DFT results

Calculations on AuCu3-type In<sub>3</sub>Y (111) in Pm-3m (10.7 Å thick film) with DFT-LDA yield a WF of 4.0 eV. Calculations on ordered Sn<sub>0.25</sub>Si<sub>0.75</sub> (11-20) in P3m1 (4.0 Å layer with hydrogen surface passivation) with GGA-PBE yield an ionisation energy of 5.5 eV. Calculations on a (10-11)-oriented surface of boron subarsenide (B<sub>6</sub>As) (9.7 Å thick film) with GGA-PBEsol yield an ionisation energy of 5.5 eV. Calculations on neutral interstitial C in Ti<sub>2</sub>CO in R-3m (28-atom supercell, elemental reference states) with GGA-PBE (remark: doubtful: it includes the strain energy of another functional's geometry) yield an energy of formation of 4.9 eV. With SevenNet-l3i5 (machine-learned potential), we obtain for Ag<sub>3</sub>KSe<sub>2</sub> (110) in C2/m (12.7 Å thick film) a surface formation energy of 0.2 J/m^2. With r2SCAN+D4, we obtain for H6Na2O10SSe in P1, No. 1 a conduction-band effective mass of 0.80 m_e. With GGA-PBE, we obtain for MoWC (001) in P2<sub>1</sub>/c (12.2 Å thick film) an avg. NN distance r<sub>NN</sub> of 2.090 Å, a slab thickness between the outermost nuclei of 10.78 Å and a minimum interatomic distance of 2.035 Å. Calculations on zinc-blende GaN in F-43m with DFT-LDA yield a theoretical largest gap near E<sub>F</sub> of 1.729 eV and a theoretical energy gap between occupied and unoccupied states of 1.729 eV. Measurements on GaN (F-43m) find a band gap of 3.3 eV (zincblende, 0 K). Calculations on ordered Cd<sub>0.5</sub>Zn<sub>0.5</sub>Se in R3m with HSE yield a theoretical band-gap energy of 2.0 eV. Experimentally, Cd0.5Zn0.5Se (alloy, F-43m) has a band gap of 2.1 eV (experimental value quoted from Adachi's 2009 compilation). With GGA-PBEsol, we obtain for ordered Al<sub>0.25</sub>In<sub>0.75</sub>N in P-43m a B<sub>0</sub> of 151 GPa. Calculations on a neutral Mg monovacancy (site 2 of 2) in Mg<sub>3</sub>H<sub>4</sub>O<sub>5</sub> in P-3m1 (supercell size: 48 atoms) with r2SCAN+rVV10 yield a total magnetic moment per cell of 1.961 Bohr magnetons and a maximum spin magnetic moment on a single atom of 0.280 Bohr magnetons. With GGA-PBE, we obtain for a neutral Li monovacancy in ordered Na<sub>0.5</sub>Li<sub>0.5</sub>NbO<sub>3</sub> in R3 (supercell size: 40 atoms) a total magnetic moment per cell of 0.980 Bohr magnetons and a maximum spin magnetic moment on a single atom of 0.077 Bohr magnetons.